| Formula | Space group | Case | Method | Remark | Result | experiment |
|---|---|---|---|---|---|---|
| Ir7Sn | Fm-3m | - | HSE06 | - | formation energy from the elements -0.02 eV per atom | - |
| LaZnAsN | R3m | - | HSE06 | without LO-TO splitting | top zone-centre optical mode 575 cm-1 | - |
| MoP2 (molybdenum diphosphide) | C2/m | - | SevenNet-l3i5 (machine-learned potential) | - | average volume per atom 14.9 Å3/atom | - |
| Mn2Ru4Al3In3 | I4/mmm | - | mBEEF | - | electronic density of states near the Fermi level (within about 0.4 eV) 0.454 states/eV per atom; electron spin polarization in an energy window around EF -31.26 %; largest single-site spin moment (m_max) 3.602 Bohr magnetons | - |
| Mg3HgS2Se2 | R3m | - | optB86b-vdW | - | computed band gap 1.14 eV | - |
| ZrNiGeSi | Pmn21 | - | r2SCAN+SOC | - | computed band gap 0.00 eV | - |
| ordered PdS0.5Se0.5 | P-4m2 | - | PBEsol | - | formation energy from the elements -0.33 eV per atom | - |
| FeO | P42/mmc | on the lattice of CuO | LDA+U | doubtful; without LO-TO splitting | top zone-centre optical mode 786 cm-1 | unstrained FeO (rock salt, Fm-3m): highest zone-centre phonon 320 cm⁻¹ (inelastic neutron scattering) |
| MgGa4P4S | R3m | on the lattice of CdGa4P4S | HSE06 | - | computed Eg (direct) 2.090 eV | - |
| ScAuAg2 | I4/mmm | - | optB88-vdW | - | average volume per atom 18.2 Å3/atom | - |
| SrBi2O6 | P-31m | - | PBEsol | - | computed band gap 1.26 eV | optical gap 1.93 eV (diffuse reflectance) |
| SbSBr (antimony sulfobromide) | C2/m | - | rVV10 | - | average volume per atom 27.8 Å3/atom | SbSBr (Pnma): volume 26.01 Å³/atom (diffraction) |
| In2Au4PBi | I4/mmm | - | r2SCAN | doubtful | electronic density of states near the Fermi level (within about 0.2 eV) 0.474 states/eV per atom | - |
| MnTiNbAu | P4mm | - | PBEsol | - | formation energy from the elements -0.16 eV per atom | - |
| KNdTe2 | R-3m | - | PBEsol | - | largest single-site spin moment (m_max) 2.985 Bohr magnetons | - |
| CuAuMnGeSe4 | I-4 | - | HSE06 | - | average volume per atom 24.0 Å3/atom | - |